Q: What does r2SCAN+rVV10 give for cubic InSc₃O [Pm-3m, no. 221]?
A: The G is 70 GPa and the modulus of elasticity in tension is 174 GPa.

Q: What does r2SCAN+rVV10 give for tetragonal Zn₂GeSe₄ [I-4, no. 82]?
A: The G is 28 GPa and the modulus of elasticity in tension is 70 GPa.

Q: What does r2SCAN meta-GGA give for orthorhombic Bi₂Hf [Pnnm, no. 58]?
A: The G is 41 GPa and the modulus of elasticity in tension is 104 GPa.

Task: estimate the r2SCAN+rVV10 result for tetragonal SnCdAg₂Te₄ [I-42m, no. 121].
Answer: G 13 GPa and modulus of elasticity in tension 35 GPa

Task: estimate the r2SCAN meta-GGA result for tetragonal In₄Hf₃ [P4/mbm, no. 127].
Answer: G 41 GPa and modulus of elasticity in tension 107 GPa

Task: estimate the r2SCAN+rVV10 result for L12 Pt₃Sc.
Answer: G 103 GPa and modulus of elasticity in tension 270 GPa

Q: What does r2SCAN meta-GGA give for cubic ordered Zr₀.₅Ti₀.₅W₂ [F-43m, no. 216]?
A: The G is 94 GPa and the modulus of elasticity in tension is 247 GPa.

Task: estimate the DFT (PBEsol) result for orthorhombic Al₅Ge [Cmmm, no. 65].
Answer: G 20 GPa and modulus of elasticity in tension 54 GPa

Task: estimate the r2SCAN+rVV10 result for monoclinic HgCu₂SiSe₂S₂ [C2, no. 5].
Answer: G 27 GPa and modulus of elasticity in tension 73 GPa

Task: estimate the r2SCAN+rVV10 result for stannite CuZn2GaSe4 [I-42m].
Answer: G 31 GPa and modulus of elasticity in tension 81 GPa

Q: What does r2SCAN meta-GGA give for Cs2Zn3SnP4 [Ibam]?
A: The G is 21 GPa and the modulus of elasticity in tension is 52 GPa.

Q: What does r2SCAN+rVV10 give for orthorhombic HfLi₂Se₂S [Immm, no. 71]?
A: The G is 36 GPa and the modulus of elasticity in tension is 87 GPa.

Task: estimate the DFT (PBEsol) result for orthorhombic CoZrP [Pnma, no. 62].
Answer: G 128 GPa and modulus of elasticity in tension 321 GPa

Task: estimate the r2SCAN meta-GGA result for monoclinic KC₄O₃N₂H₄Br [P2₁/c, no. 14].
Answer: G 7 GPa and modulus of elasticity in tension 19 GPa

Task: estimate the r2SCAN meta-GGA result for rhombohedral ScKO₂ [R-3m, no. 166].
Answer: G 69 GPa and modulus of elasticity in tension 172 GPa

Q: What does r2SCAN meta-GGA give for τ-boride Co₂₀Ti₃B₆?
A: The G is 121 GPa and the modulus of elasticity in tension is 310 GPa.

Q: What does r2SCAN meta-GGA give for monoclinic RuLaCa₂O₆ [Pc, no. 7]?
A: The G is 63 GPa and the modulus of elasticity in tension is 164 GPa.

In the lab, Ca3SiO5 (phase not stated) shows a Young's modulus of 135 GPa.
Q: What does r2SCAN meta-GGA give for hexagonal Ca₃SiO₅ [P6₃mc, no. 186]?
A: The G is 56 GPa and the modulus of elasticity in tension is 142 GPa.

Q: What does r2SCAN meta-GGA give for tetragonal BiY₂O₂ [I4/mmm, no. 139]?
A: The G is 36 GPa and the modulus of elasticity in tension is 93 GPa.

Task: estimate the r2SCAN meta-GGA result for orthorhombic Zn₅RuY₆ [Cmmm, no. 65].
Answer: G 38 GPa and modulus of elasticity in tension 97 GPa

Task: estimate the r2SCAN meta-GGA result for alpha-AlLi₃H₆.
Answer: G 26 GPa and modulus of elasticity in tension 63 GPa

Task: estimate the r2SCAN+rVV10 result for Dy4GeTe3 [Cmmm].
Answer: G 41 GPa and modulus of elasticity in tension 103 GPa

Q: What does r2SCAN meta-GGA give for zinc-blende MgSe?
A: The G is 18 GPa and the modulus of elasticity in tension is 47 GPa.

Q: What does r2SCAN meta-GGA give for orthorhombic Ti₃MgO [Cmcm, no. 63]?
A: The G is 64 GPa and the modulus of elasticity in tension is 162 GPa.

Q: What does r2SCAN meta-GGA give for Sr3MnRuO7 [I4mm]?
A: The G is 83 GPa and the modulus of elasticity in tension is 211 GPa.

Task: estimate the r2SCAN meta-GGA result for cristobalite-type BAsO4 [I-4].
Answer: G 47 GPa and modulus of elasticity in tension 111 GPa

Q: What does r2SCAN meta-GGA give for La5Pd2Sb [I4/mcm]?
A: The G is 12 GPa and the modulus of elasticity in tension is 33 GPa.

Q: What does r2SCAN meta-GGA give for tetragonal Al₄FeMn₃ [P4/mmm, no. 123]?
A: The G is 69 GPa and the modulus of elasticity in tension is 170 GPa.

Task: estimate the r2SCAN meta-GGA result for monoclinic ordered Ba₀.₂Sr₀.₈O [C2/m, no. 12].
Answer: G 53 GPa and modulus of elasticity in tension 132 GPa

Q: What does r2SCAN meta-GGA give for orthorhombic Sc₄PS₂ [Cmcm, no. 63]?
A: The G is 50 GPa and the modulus of elasticity in tension is 129 GPa.

When GeTe (R3m) is measured, the shear modulus is 23.4 GPa (ultrasonic pulse-echo time of flight). When GeTe (rhombohedral, R3m) is measured, the Young's modulus is 58.5 GPa (ceramic, 300 K, derived from ultrasonic sound velocities).
Task: estimate the r2SCAN+D4 result for GeTe [Cmcm].
Answer: G 15 GPa and modulus of elasticity in tension 38 GPa

Q: What does r2SCAN+rVV10 give for tetragonal Tb₅PbTe₄ [I4/m, no. 87]?
A: The G is 34 GPa and the modulus of elasticity in tension is 88 GPa.